At the r2SCAN meta-GGA level, trigonal AgTa₂ (space group P-3m1, trigonal) (on the lattice of Mo2Ag) shows a density of states within about 0.2 eV of the Fermi level of 0.891 states/eV per atom, a mean Fermi velocity of 4.062 10⁵ m/s, a Drude plasma energy (mean over directions) of 6.469 eV, a Drude plasma energy (in the basal plane) of 5.204 eV, a Drude plasma energy (along c) of 8.449 eV and a resistivity times mean free path, ρλ (mean over directions) of 7.292 10⁻¹⁶ Ω m².
According to MS2, rock-salt ZrN (space group Fm-3m) (at 10 GPa) has a density of states within about 0.2 eV of the Fermi level of 0.311 states/eV per atom and a mean Fermi velocity of 10.74 10⁵ m/s.
According to DFT (PBE), gamma-ZrH (space group P42/mmc) (+0.75% shear strain between [001] and [100]) has a density of states within about 0.2 eV of the Fermi level of 0.541 states/eV per atom, a mean Fermi velocity of 3.114 10⁵ m/s, a Drude plasma energy (mean over directions) of 3.973 eV, a resistivity times mean free path, ρλ (mean over directions) of 12.97 10⁻¹⁶ Ω m², an energy relative to the unstrained cell of 0.108 meV/atom and a shear stress of 0.359 GPa.
According to DFT-LDA, tetragonal AlPt₂Ti (space group P4mm, tetragonal) has a density of states within about 0.2 eV of the Fermi level of 0.515 states/eV per atom and a mean Fermi velocity of 3.138 10⁵ m/s.
According to DFT (PBEsol), full-Heusler Ga₂IrLi has a density of states within about 0.2 eV of the Fermi level of 0.387 states/eV per atom, a mean Fermi velocity of 8.157 10⁵ m/s, a shear modulus (Hill average) of 43.44 GPa, a Young's modulus (Hill average) of 118.1 GPa, an elastic constant C11 of 158.3 GPa and an elastic constant C12 of 130.7 GPa.
According to optB88-vdW, niccolite (NiAs) (-1.5% uniaxial strain along [0001]) has a density of states within about 0.2 eV of the Fermi level of 0.629 states/eV per atom, a mean Fermi velocity of 5.372 10⁵ m/s, an energy relative to the unstrained cell of 1.776 meV/atom and a uniaxial stress, positive in tension of -2.361 GPa.
At the DFT (PBEsol) level, trigonal Al₃CuNi (space group P3m1, trigonal) shows a density of states within about 0.2 eV of the Fermi level of 0.198 states/eV per atom, a shear modulus (Hill average) of 87.68 GPa, a Young's modulus (Hill average) of 214.8 GPa, an elastic constant C11 of 238.2 GPa, an elastic constant C12 of 81.61 GPa and an elastic constant C13 of 59.51 GPa.
At the DFT (PBE) level, B2 W₀.₅Mo₀.₅ shows a density of states within about 0.2 eV of the Fermi level of 0.542 states/eV per atom, a Drude plasma energy (mean over directions) of 7.373 eV and a resistivity times mean free path, ρλ (mean over directions) of 7.280 10⁻¹⁶ Ω m².
At the RPBE level, Ti₂CGe MAX phase (remark: doubtful) shows a density of states within about 0.2 eV of the Fermi level of 0.425 states/eV per atom.
At the WC level, cubic In₂Zn (space group Fm-3m, cubic) shows a density of states within about 0.2 eV of the Fermi level of 0.361 states/eV per atom, a mean Fermi velocity of 13.40 10⁵ m/s, a shear modulus (Hill average) of 13.37 GPa, a Young's modulus (Hill average) of 36.83 GPa, an elastic constant C11 of 71.09 GPa and an elastic constant C12 of 39.59 GPa.
At the DFT (PBEsol) level, hexagonal Mo₃RuN₄ (space group P-6m2, hexagonal) shows a density of states within about 0.2 eV of the Fermi level of 0.526 states/eV per atom.
Experimentally, unstrained TaC (Fm-3m) has a plasma energy of 7.9 eV (fit to optical phase data). According to r2SCAN meta-GGA, rock-salt TaC (space group Fm-3m) (+0.5% biaxial strain in the (001) plane) has a density of states within about 0.2 eV of the Fermi level of 0.307 states/eV per atom, a mean Fermi velocity of 9.885 10⁵ m/s, a Drude plasma energy (mean over directions) of 8.387 eV, a Drude plasma energy (in the basal plane) of 8.387 eV, a Drude plasma energy (along c) of 8.386 eV and a resistivity times mean free path, ρλ (mean over directions) of 7.038 10⁻¹⁶ Ω m².
According to revPBE, zinc-blende Sn₀.₅Ge₀.₅ (+3% biaxial strain in the (001) plane, other dimensions held) has a density of states within about 0.2 eV of the Fermi level of 0.051 states/eV per atom.
According to DFT (PBEsol), trigonal RuTaCN (space group P3m1, trigonal) has a density of states within about 0.2 eV of the Fermi level of 0.614 states/eV per atom, a mean Fermi velocity of 3.104 10⁵ m/s, a shear modulus (Hill average) of 113.7 GPa, a Young's modulus (Hill average) of 298.6 GPa, an elastic constant C11 of 418.0 GPa and an elastic constant C12 of 151.5 GPa.
According to DFT-LDA, hexagonal VTaN₂ (space group P-6m2, hexagonal) has a density of states within about 0.2 eV of the Fermi level of 0.321 states/eV per atom and a mean Fermi velocity of 3.036 10⁵ m/s.
According to DFT (PBE), D022 Al₃Ti (+1.5% biaxial strain in the (001) plane) has a density of states within about 0.2 eV of the Fermi level of 0.474 states/eV per atom, a mean Fermi velocity of 4.318 10⁵ m/s, an energy relative to the unstrained cell of 5.909 meV/atom and a mean in-plane stress, positive in tension of 3.612 GPa.